Simulation summary

* SrAs4O6Br2 (I4/mmm): HSE06+D3(BJ) mean atomic volume 14.8 A^3/atom
* Ca2Sr2Sb2S (I4/mmm): LDA theoretical Eg 0.78 eV
* Zr4C2SbS (P-6m2): PBEsol (remark: without LO-TO splitting) highest phonon wavenumber at q = 0 (without LO–TO splitting) 570 cm⁻¹
* Sn2Ni2TaY (R3m): MACE-MPA-0 (machine-learned potential) frequency of the lowest Γ-point optical mode (negative values denote imaginary frequencies) 89.47 cm⁻¹
* Ni4PtFe3 (Pmmm), under uniaxial strain of -0.5% in the [100] direction: EAM (force field) mean atomic volume 11.3 A^3/atom
* 5H-CrBaO3 (P-3m1): PBEsol (remark: not the ground state) frequency of the lowest Γ-point optical mode (negative values denote imaginary frequencies) 77.13 cm⁻¹
* AlCoFe2C (P4/mmm): LDA (remark: doubtful) mean atomic volume 9.7 A^3/atom
* NaCdCO3F (P-6m2): PBEsol+D3(BJ) mean atomic volume 12.9 A^3/atom
* PtTiZr2Se8 (P2/m), at 3 GPa: r2SCAN+D3(BJ) D(E) averaged from about 0.4 eV below to about 0.4 eV above EF 0.183 states/eV per atom
* CuAg5O2Te (P4/mmm): MN15-L theoretical Eg 0.00 eV
* SnPu3 (P4mm), (100)-plane biaxial strain: +0.5%: MACE-MPA-0 (machine-learned potential) mean atomic volume 26.0 A^3/atom
* NbZnGa (P63/mmc): PET-OMat-S (machine-learned potential) K0 132 GPa
* AuIrBa2 (R3m): HSE06 Fermi-surface average of vF 3.098 10⁵ m/s
* Zr3GeP (P-1): BEEF-vdW D(E) averaged from about 0.4 eV below to about 0.4 eV above EF 0.589 states/eV per atom
* Pb3ZrTiRuO9 (Amm2), -1.2% biaxial strain in the (100) plane: WC net magnetization 0.13 μB per atom
* AlInV4C2 (P-6m2): LDA mean atomic volume 12.1 A^3/atom
* Pt2TiS3Se3 (Cm): LDA (remark: doubtful: it includes the strain energy of another functional's geometry) formation energy from the elements -0.72 eV per atom
* CuFeAg2As2O8 (P-4): r²SCAN mean atomic volume 14.0 A^3/atom
* CoPt5 (P4/mmm), on the lattice of CoAu5: PBEsol D(E) averaged from about 0.2 eV below to about 0.2 eV above EF 1.635 states/eV per atom, spin polarization ratio near the Fermi energy -18.79 %, largest on-site spin moment 2.086 Bohr magnetons, orbital magnetic moment μL of the most magnetic species 0.071 Bohr magnetons
* BiCa2I (R-3m): PBEsol conduction-band effective mass 0.37 m_e
* zinc-blende CdSe (F-43m), (110)-plane biaxial strain: +2.4%: bond-order (force field) mean atomic volume 28.4 A^3/atom; vs observed: unstrained CdSe (P63mc): volume = 28.05 Å³/atom (diffraction)
* SnCo4U (F-43m): LDA D(E) averaged from about 0.2 eV below to about 0.2 eV above EF 1.188 states/eV per atom
* SrLaN (P4/nmm): SevenNet-0 (machine-learned potential) (remark: doubtful: it relaxed to a cell whose proportions differ from the given one's by over 8%) frequency of the lowest Γ-point optical mode (negative values denote imaginary frequencies) 50.06 cm⁻¹
* In3Co2 (P-3m1): rMS-RPBEl net magnetization 0.41 μB per atom